| Crystal | Space group | Case | Theory | Remark | Result | lab value |
|---|---|---|---|---|---|---|
| YAg2Al3 | P6/mmm | - | PET-OMat-S (machine-learned potential) | - | elastic constant C44 44.96 GPa; VRH Poisson's ratio 0.306; longitudinal sound velocity vl (polycrystalline) 4.991 km/s; transverse acoustic velocity vT in polycrystalline form 2.637 km/s; elastic-constant Debye temperature TD 327.3 K | - |
| ordered Ta0.25Nb0.75P | C2 | uniaxial strain ∥ [100]: +2.25%, transverse dimensions constant | WC | - | E_strained − E_unstrained 10.56 meV/atom; uniaxial stress (tension positive) 9.331 GPa | - |
| NbNO | I41md | under biaxial strain of -1.5% in the (001) plane | PET-MAD-S 1.6 (machine-learned potential) | - | E_strained − E_unstrained 6.951 meV/atom; average in-plane stress (tensile positive) -5.390 GPa | - |
| spinel cadmium indium oxide | Fd-3m | - | DFT-PBE | - | calculated minimum vertical band gap 0.955 eV | - |
| zircon-type ZrSiO4 | - | -0.75% axial strain in the [001] direction | PET-OMat-S (machine-learned potential) | - | V/N 11.2 A^3/atom | unstrained ZrSiO4 (I41/amd): volume 10.88 Å³/atom (diffraction) |
| Hf3ZrTa2N6 | C2 | +1.2% axial strain in the [001] direction | PET-OMAD-S (machine-learned potential) | - | E_strained − E_unstrained 1.623 meV/atom; uniaxial stress (tension positive) 3.922 GPa | - |
| PdNi3 | Cmmm | - | DFT (LDA) | - | mean density of states in a window of roughly ±0.2 eV centred on EF 1.684 states/eV per atom; mean magnitude of the group velocity on the Fermi surface 2.387 10⁵ m/s; degree of spin polarisation around EF -78.94 %; maximum local spin moment 0.715 Bohr magnetons | - |
| ScWSiGe | Pmc21 | - | SevenNet-l3i5 (machine-learned potential) | doubtful: it relaxed to a cell whose proportions differ from the given one's by over 8% | enthalpy of formation -0.34 eV per atom | - |
| vanadium(IV) telluride | - | nanosheet | DFT-PBEsol | - | average two-dimensional elastic modulus E2D 50.35 N/m; maximum local spin moment 0.877 Bohr magnetons | - |
| Cs3Ag3Bi2 | P-6m2 | - | DFT (LDA) | - | enthalpy of formation 0.23 eV per atom | - |
| GeSb2Te4 | - | sheet | HSE06@PBE | doubtful | conduction band minimum below the vacuum level 4.39 eV | - |
| Sr2NbSnO6 | P4/mmm | - | MACE-MPA-0 (machine-learned potential) | - | shear modulus (VRH average) 70.49 GPa; VRH Young's modulus 179.2 GPa; elastic constant C11 260.7 GPa; elastic constant C12 61.09 GPa; elastic constant C13 66.99 GPa; elastic constant C33 262.2 GPa | - |
| AuBSi | P63/mmc | - | DFT-PBE | doubtful: it includes the strain energy of another functional's geometry | enthalpy of formation 0.48 eV per atom | - |
| ordered Sn0.125Si0.875 | P-43m | +1% axial strain in the [110] direction | GLLB-SC | - | calculated band-gap energy 0.43 eV | - |
| Sr6N2BiSb | Fm-3m | - | PET-OMAD-S (machine-learned potential) | - | longitudinal sound velocity vl (polycrystalline) 4.514 km/s; transverse acoustic velocity vT in polycrystalline form 2.850 km/s; elastic-constant Debye temperature TD 310.0 K | - |
| tetragonal WSi2 | I4/mmm | - | WC | - | mean density of states in a window of roughly ±0.2 eV centred on EF 0.090 states/eV per atom | - |